DFT results

zinc-blende HfC by DFT (PBE) → density 9.882 g/cm³, mean nearest-neighbor separation 2.183 Å, a-axis length 5.040 Å, average nearest-neighbor distance at the 4-coordinate Hf site 2.183 Å [measured: HfC (Fm-3m): density 12.65 g/cm³ (ceramic)]
PdMn [P6̄m2] by SevenNet-l3i5 (machine-learned potential) (remark: not the ground state) → energy per atom referenced to the CsCl-type structure 256.8 meV atom⁻¹
rutile TaO₂ by DFT (r2SCAN) → volume 12 A^3/atom [measured: TaO2 (I41/a): volume 11.31 Å³/atom (diffraction)]
Hf₂Mg₃O₇ [Cmc2₁], +4.5% biaxial (001) strain at constant perpendicular cell length by vdW-DF-C09 → electron effective mass m* 0.37 m_e